Computed values

compound	space group	system	measured	theory	result
aurostibite (gold diantimonide)	-	Pb-for-Sb substitution, substituted fraction x = 1/16	-	GGA-PBE	lattice constant a 6.790 Å; mean distance from the doped site to its 4 nearest neighbours 2.934 Å; change in volume per atom 0.579 %
MgZn2S3 (magnesium zinc sulfide)	Cc	-	-	LDA	lattice constant a 6.611 Å; lattice constant b 11.49 Å; lattice constant c 6.599 Å; density 3.528 g/cm³; mean distance to the nearest neighbour 2.317 Å; β of the conventional cell 109.3 °
Ru-Ir-Co compound RuIrCo3	Cm	-	-	GGA-PBEsol	lattice constant a 8.354 Å; lattice constant b 2.581 Å; lattice constant c 6.210 Å; β of the conventional cell 119.8 °
Sn3CGe2	P3m1	-	-	GGA-PBE	lattice constant a 4.129 Å; lattice constant c 10.28 Å; density 5.620 g/cm³; mean distance to the nearest neighbour 2.452 Å; shortest distance between two atoms 2.219 Å
tungsten disulphide	P63/mmc	-	a = 3.15, c = 12.27 Å (2H), density = 7.4 g/cm³	PBE+D3(BJ)	lattice constant a 3.153 Å; lattice constant c 12.13 Å; density 7.888 g/cm³; mean distance to the nearest neighbour 2.408 Å; mean spacing of the layers 6.064 Å
zinc blende beryllium selenide	-	S-for-Se substitution, substituted fraction x = 1/27	-	GGA-PBEsol	lattice constant a 5.124 Å; mean distance from the doped site to its 4 nearest neighbours 2.134 Å; change in volume per atom -0.632 %
Ga2AlPSb2	P3m1	-	-	GGA-PBEsol	lattice constant a 4.180 Å; lattice constant c 10.29 Å
Mo4S3Se3Te2	Pm	-	-	r2SCAN+D3(BJ)	lattice constant a 5.724 Å; lattice constant b 3.305 Å; lattice constant c 13.00 Å
wurtzite aluminium phosphide	-	-	AlP (cubic, F-43m): density = 2.4 g/cm³ (300 K)	GGA-PBEsol	lattice constant a 3.862 Å; lattice constant c 6.340 Å; density 2.351 g/cm³; mean distance to the nearest neighbour 2.367 Å; shortest distance between two atoms 2.367 Å
HfZrSe4	P21/m	P substituting for Se (next to 2 Hf and 1 Zr), 4.17% P	-	PBE+D3(BJ)	lattice constant a 8.804 Å; lattice constant b 3.723 Å; lattice constant c 8.796 Å; mean distance from the doped site to its 3 nearest neighbours 2.532 Å; change in volume per atom -1.382 %
SiSn	P3m1	Mg substituting for Si (site 1 of 6), 16.7% Mg	-	GGA-PBEsol	lattice constant a 4.125 Å; lattice constant c 22.41 Å; mean distance from the doped site to its 4 nearest neighbours 2.842 Å; change in volume per atom 2.815 %
corundum (aluminium oxide)	-	-	a = 4.758, c = 12.991 Å (α), density = 3970 kg/m³ (hexagonal)	GGA-PBE	lattice constant a 4.808 Å; lattice constant c 13.12 Å; density 3.868 g/cm³; mean distance to the nearest neighbour 1.874 Å; shortest distance between two atoms 1.874 Å
B2 SiCo	-	Ag-for-Co substitution, substituted fraction x = 1/16	-	GGA-PBE	lattice constant a 2.815 Å; mean distance from the doped site to its 8 nearest neighbours 2.557 Å; change in volume per atom 3.190 %
RuPdSi4 (ruthenium palladium silicide)	R-3m	-	-	GGA-PBE	lattice constant a 4.041 Å; lattice constant c 19.97 Å
HfTi6N7 (hafnium titanium nitride)	I4/mmm	S-for-N substitution (site 3 of 4), 7.14% S substitution	-	r²SCAN	lattice constant a 3.016 Å; lattice constant c 32.17 Å; mean distance from the doped site to its 6 nearest neighbours 2.507 Å; change in volume per atom 5.780 %
Cu-Au-Sn compound CuAuSn	I4/mmm	-	-	GGA-PBE	lattice constant a 4.167 Å; lattice constant c 12.94 Å; density 11.21 g/cm³; mean distance to the nearest neighbour 2.713 Å; shortest distance between two atoms 2.681 Å
copper zinc tin sulfide	I-42m	-	a = 5.427, c = 10.848 Å (kesterite, powder, X-ray diffraction)	GGA-PBEsol	lattice constant a 5.378 Å; lattice constant c 10.75 Å
KBe2BO3F2	R32	Cl substituting for O, 1 in 12	-	r²SCAN	lattice constant a 4.421 Å; lattice constant c 20.13 Å; mean distance from the doped site to its nearest neighbour 2.087 Å; change in volume per atom 7.795 %
NbMoS4 (niobium molybdenum sulfide)	P-3m1	As-for-S substitution (site 2 of 4), 4.17% As substitution	-	r2SCAN+D3(BJ)	lattice constant a 3.250 Å; lattice constant c 24.51 Å; mean distance from the doped site to its 3 nearest neighbours 2.610 Å; change in volume per atom 0.383 %
Sn2SSe3	P2/m	P substituting for S, 1 in 4	-	r2SCAN+D3(BJ)	lattice constant a 6.611 Å; lattice constant b 3.814 Å; lattice constant c 12.07 Å; mean distance from the doped site to its 3 nearest neighbours 2.590 Å; change in volume per atom -0.636 %
elemental silver	Cmcm	-	Ag (Fm-3m): density = 10.5 g/cm³ (pure)	GGA-PBEsol	lattice constant a 2.845 Å; lattice constant b 4.964 Å; lattice constant c 4.717 Å; density 10.75 g/cm³; mean distance to the nearest neighbour 2.845 Å; mean distance from Ag to its 12 nearest neighbours 2.867 Å
Ti2Pt2AlP (titanium platinum aluminum phosphide)	R3m	-	-	GGA-PBE	lattice constant a 4.189 Å; lattice constant c 20.64 Å
SrAg2AlSb (strontium silver aluminum antimonide)	I4mm	La-for-Sr substitution, substituted fraction x = 1/5	-	LDA	lattice constant a 4.416 Å; lattice constant c 11.35 Å; mean distance from the doped site to its 16 nearest neighbours 3.487 Å; change in volume per atom -0.684 %
ordered GaSe0.625S0.375	P3m1	-	-	r2SCAN+D3(BJ)	lattice constant a 3.689 Å; lattice constant c 31.80 Å
WRuSi (tungsten ruthenium silicide)	P31m	Ge-for-Si substitution (3-fold site), substituted fraction x = 1/9	-	r²SCAN	lattice constant a 6.186 Å; lattice constant c 3.807 Å; mean distance from the doped site to its 3 nearest neighbours 2.392 Å; change in volume per atom 0.595 %
In2AlGaO6 (indium aluminum gallium oxide)	R3	Zn-for-In substitution (site 2 of 2), 12.5% Zn substitution	-	GGA-PBEsol	lattice constant a 5.188 Å; lattice constant c 13.57 Å; mean distance from the doped site to its 6 nearest neighbours 2.135 Å; change in volume per atom -0.961 %
La-Ni-In compound La2Ni2In	P4/mbm	-	a = 7.645, c = 3.891 Å (tetragonal Mo2FeB2 type, single crystal, powder XRD)	GGA-PBEsol	lattice constant a 7.508 Å; lattice constant c 3.825 Å; density 7.856 g/cm³; mean distance to the nearest neighbour 2.779 Å; shortest distance between two atoms 2.568 Å
Sc5InN6 (scandium indium nitride)	P2/m	-	-	GGA-PBE	lattice constant a 5.568 Å; lattice constant b 3.219 Å; lattice constant c 7.863 Å
ScAl2As3 (scandium aluminum arsenide)	P-6m2	Pb-for-Al substitution, 12.5% Pb substitution	-	GGA-PBEsol	lattice constant a 3.785 Å; lattice constant c 9.407 Å; mean distance from the doped site to its 8 nearest neighbours 2.887 Å; change in volume per atom 3.863 %
chalcopyrite ZnGeAs2	I-42d	-	a = 5.672, c = 11.153 Å (chalcopyrite, 298 K)	GGA-PBEsol	lattice constant a 5.661 Å; lattice constant c 11.20 Å
TaW2MoS8	P-6m2	-	-	PBE+D3(BJ)	lattice constant a 3.190 Å; lattice constant c 24.09 Å
ordered GaP0.5As0.5	Cm	S-for-P substitution (site 2 of 2), 12.5% S substitution	-	r²SCAN	lattice constant a 13.06 Å; lattice constant b 3.947 Å; lattice constant c 6.826 Å; mean distance from the doped site to its 4 nearest neighbours 2.462 Å; change in volume per atom 0.972 %